Formula & Symmetry & Case & Method & Remark & Result & lab value \\
\hline
orthorhombic ordered CdS0.5Se0.5 & #25 & Va_S^{0} center (site 2 of 2), pure-element reservoirs, 24-atom supercell & PET-OMat-S (machine-learned potential) & - & defect formation energy 2.7 eV & - \\
cubic ScAu2Al & #225 & (110) surface, 9.2 Å thick film & MS-B86bl & - & calculated band gap 0.0 eV & bulk ScAu2Al (Fm-3m): band gap 0 eV (a metal, no gap) \\
trigonal ordered Cd0.5Hg0.5S & #156 & (11-20) surface, 8.3 Å thick film & HSE06 & - & calculated smallest direct gap 2.252 eV & - \\
CaIrSn3 & I4mm & neutral Ir-on-Ca antisite, 25-atom cell, from the pure elements & r²SCAN+SOC & doubtful: it includes the strain energy of another functional's geometry & defect formation energy 3.2 eV & - \\
orthorhombic Cs2CaClI3 & #71 & (010) surface, 15.1 Å thick film & PBEsol & - & surface energy 0.1 J/m² & - \\
monoclinic W2Mo3S9Se & #8 & - & HISS+SOC & - & calculated smallest direct gap 1.997 eV; hole mass (harmonic mean over directions) 0.639 m_e & - \\
CuSbS2 & P-1 & neutral Sb vacancy, 32-atom cell & HSE06 & - & calculated widest gap near the Fermi level 1.513 eV; calculated gap between filled and empty levels 0.000 eV & CuSbS2 (Pnma): band gap 1.5 eV (direct, p-type) \\
Li2BF5 & I41/amd & neutral B vacancy, 32-atom cell, from the pure elements & LDA & doubtful: it includes the strain energy of another functional's geometry & defect formation energy 14.4 eV & - \\
tetragonal Ta2WB2 & #127 & (100) surface, 15.2 Å thick film & vdW-DF3-opt1 & - & work function 4.5 eV & - \\
triclinic Ti6CN2O3 & #2 & C_N^{0} center, calculated in a cell of 36 atoms & PBEsol & doubtful: it relaxed to a cell whose proportions differ from the given one's by over 8% & density of states within about 0.4 eV of the Fermi level 0.402 states/eV per atom & - \\
Sc9Ga3O2 & P-3m1 & neutral Ga vacancy (site 2 of 2), 28-atom cell & r²SCAN & doubtful: the cell, or its vacuum, may be too small for this result & mean outward shift of the defect site's first shell of neighbours 0.024 Å; largest shift of a host atom 0.792 Å & - \\
titanium nitride (TiN) & - & Pt_Ti center, 1 out of 27 & r²SCAN & - & density of states within about 0.4 eV of the Fermi level 0.455 states/eV per atom & - \\
tetragonal TiNi5As & #123 & Va_Ti^{0} center, calculated in a cell of 28 atoms & r²SCAN & - & density of states within about 0.4 eV of the Fermi level 0.375 states/eV per atom & - \\
trigonal CoNi2Ga6 & #164 & Co_Ni^{0} center, pure-element reservoirs, 36-atom supercell & HSE06 & doubtful: it includes the strain energy of another functional's geometry & defect formation energy 1.1 eV & - \\
trigonal ZnBi2O6 & #162 & (10-10) surface, 9.5 Å thick film & PBEsol & - & surface energy 1.5 J/m² & - \\
monoclinic CaRhSn2 & #11 & - & HSE06 & - & density of states within about 0.4 eV of the Fermi level 0.307 states/eV per atom & - \\